Simulation summary

LDA run on barium gold phosphide (Ba2AuP) [Fm-3m], (110) slab, 16.5 Å thick layer finished: electron affinity = 2.90 eV
HSE06 run on Fe-Co-Ni compound FeCo7Ni2 [P3m1], Ru_Co (site 2 of 7), doped with 14.3% ruthenium finished: density of states within about 0.4 eV of the Fermi level = 0.414 states/eV per atom, spin polarisation near the Fermi level = -37.36 %, net spin moment of the cell = 17.38 μB, largest spin moment on one atom = 3.161 μB
HSE06 run on strontium silver zirconium selenide (Sr2Ag2ZrSe5) [C2/m] finished: mean distance from Se to its 2 nearest neighbours = 2.684 Å
WC run on titanium vanadium nitride (TiV3N) [P4/mmm] finished: density of states within about 0.4 eV of the Fermi level = 0.993 states/eV per atom
PBEsol run on orthorhombic perovskite LuCoO3 finished: computed smallest direct gap = 0.377 eV
SCAN+rVV10 run on Sr2NbN3 [C2/c], Ir substituting for Nb, 1 in 4 (remark: doubtful: it includes the strain energy of another functional's geometry) finished: substitution energy = 5.83 eV
WC run on ordered Hf0.5Ti0.5C [P4/nmm], V_C⁰ (next to 1 Hf and 5 Ti), 32 atoms per supercell, pure elements as reference (remark: doubtful: it includes the strain energy of another functional's geometry) finished: formation energy = 1.14 eV
PBEsol run on lithium beryllium arsenide (LiBeAs) [P6_3mc] finished: lowest optical phonon at the zone centre (negative if imaginary) = 138.5 cm⁻¹
GAM run on Mn5Si3-type Nb5Si3, Rh_Nb (8-fold site), 1 of 20 replaced finished: density of states within about 0.4 eV of the Fermi level = 0.739 states/eV per atom
OFR2 run on IrSn2 [Fm-3m], V substituting for Sn, 1 in 16 finished: density of states within about 0.4 eV of the Fermi level = 0.429 states/eV per atom
r2SCAN run on potassium zirconium oxide (KZrO3) [C2/m] finished: shear modulus (Hill average) = 44.90 GPa, Young's modulus (Hill average) = 118.2 GPa, Poisson's ratio (Hill average) = 0.316, longitudinal speed of sound in a polycrystal = 6.396 km/s, transverse speed of sound in a polycrystal = 3.314 km/s, elastic Debye temperature = 453.1 K
r2SCAN run on barium copper oxide (Ba2CuO3) [C2/m] finished: density of states within about 0.4 eV of the Fermi level = 0.135 states/eV per atom
HSE06 run on sodium titanium oxide (Na4TiO4) [P-1] finished: computed widest gap near the Fermi level = 4.962 eV, computed gap between filled and empty levels = 4.962 eV
PBEsol+D3 run on Ga2Al2NP3 [P3m1], (11-20) slab, 9.2 Å thick layer finished: electron affinity = 3.84 eV
PBEsol run on Bi3PS3 [P2_1/m] finished: volume = 25.8 Å³/atom
rMS-RPBEl run on CsTe2O6 [Fd-3m], Te_i⁰, supercell size: 36 atoms finished: density of states within about 0.4 eV of the Fermi level = 0.002 states/eV per atom
HSE03 run on hafnium tungsten titanium oxide (HfWTi2O8) [C2/m] finished: largest spin moment on one atom = 0.754 μB
HSE06 run on Hf4GeC2P [P-6m2], B substituting for C, 1 in 8 finished: density of states within about 0.4 eV of the Fermi level = 0.247 states/eV per atom
HSE06 run on Ti2GaGe3, (010) film, about 11 Å thick (on the ordered crystal's own axes), with Hf for the outermost Ti finished: density of states within about 0.2 eV of the Fermi level = 0.440 states/eV per atom
HSEsol run on ordered Mg0.25Hg0.75Se0.25Te0.75 [Cm] finished: computed band gap = 0.30 eV
PBEsol run on Ba4SbBiO [I4mm] (remark: without LO-TO splitting) finished: highest zone-center phonon frequency = 242 cm-1
PBEsol run on gold indium chromium sulfide (AuInCr4S8) [F-43m], In_Cr⁰, supercell size: 28 atoms (remark: doubtful: the moment doesn't fit the electron count, so bands are partly filled on this k-mesh) finished: density of states within about 0.4 eV of the Fermi level = 0.239 states/eV per atom, spin polarisation near the Fermi level = 74.68 %, net spin moment of the cell = 20.86 μB, largest spin moment on one atom = 2.737 μB
HSE06 run on Fe3Pt [R-3m], (0001) surface, 4.3 Å film finished: net magnetic moment = 2.44 μB/atom
r²SCAN+rVV10 run on iridium bromide (IrBr3) [C2/m] finished: density = 6.851 g/cm³, mean distance to the nearest neighbour = 2.490 Å, lattice constant a = 6.350 Å, lattice constant b = 11.00 Å, lattice constant c = 6.318 Å, β of the conventional cell = 108.4 °; vs lab value: density 6.82 g/cm³ (monoclinic, 298 K), a = 6.3, b = 10.98, c = 6.34 Å (X-ray diffraction, on the paper's own axes)
PBEsol run on Ba2RhBiN [P4/mmm], B substituting for N, 1 in 6 (remark: doubtful: the cell isn't fully relaxed) finished: density of states within about 0.4 eV of the Fermi level = 0.551 states/eV per atom
PBEsol run on Ti-V-Ir compound Ti4VIr3 [I4/mmm], (100) slab, 8.7 Å thick layer finished: density of states within about 0.2 eV of the Fermi level = 0.857 states/eV per atom, spin polarisation near the Fermi level = -3.34 %, largest spin moment on one atom = 2.071 μB
optB86b-vdW run on HfPd14Ag [P4/mmm], neutral Pd vacancy (site 2 of 5), 32-atom cell finished: density of states within about 0.4 eV of the Fermi level = 1.120 states/eV per atom
r2SCAN run on indium gallium telluride (In2GaTe3) [C2/m] finished: shortest distance between two atoms = 2.992 Å
r²SCAN+SOC run on HfTi7Zn4N4 [P-3m1], middle pair (remark: doubtful: it includes the strain energy of another functional's geometry) finished: interaction energy of the pair (negative for attraction) = -0.029 eV
PBEsol run on In2STe2 [Fdd2], In_Te⁰, supercell size: 30 atoms finished: mean outward shift of the defect site's first shell of neighbours = -0.157 Å, largest shift of a host atom = 0.727 Å
r2SCAN run on TaNbSi2P2 [P4mm], neutral Si vacancy, 24-atom cell finished: density of states within about 0.4 eV of the Fermi level = 0.300 states/eV per atom
HISS run on Co-Au-Cu-Sn compound CoAuCu4Sn6 [P-3m1], (10-10) slab, 10.6 Å thick layer (remark: doubtful) finished: density of states within about 0.2 eV of the Fermi level = 0.389 states/eV per atom